DFT results

tetragonal CuLiS4SiZn (P-421m, No. 113) by HSE06 => volume 20 Å³/atom
trigonal IrSe12W3Y (P312, No. 149) by HSE06+D3 => volume 37 Å³/atom
NiZnAs (P-43m) by r²SCAN => volume 14 Å³/atom
tetragonal CsGa4Ir4 (P4/mmm, No. 123) by GGA-PBEsol => volume 19 Å³/atom
cubic N3OYZr3 (Pm-3m, No. 221) by r²SCAN => volume 13 Å³/atom
fluorite-type CoSi2 by GGA-PBEsol => volume 12 Å³/atom; vs lab value: volume 12.87 Å³/atom (diffraction)
KC2Sb (Cmcm) by r²SCAN => volume 22 Å³/atom
orthorhombic CaNaO4Sb (Pbcn, No. 60) by r²SCAN => volume 14 Å³/atom
triclinic Hf4O32Ti11W (P1, No. 1) by HSE06 => volume 11 Å³/atom
SrNb2O4 (Pbcm), no spin by r²SCAN => volume 13 Å³/atom
MS2-BLi by r2SCAN+rVV10 => volume 11 Å³/atom
orthorhombic CaIrO3 (Pbam, No. 55) by r²SCAN => volume 12 Å³/atom; vs lab value: CaIrO3 (Cmcm): volume 11.29 Å³/atom (2 K, diffraction)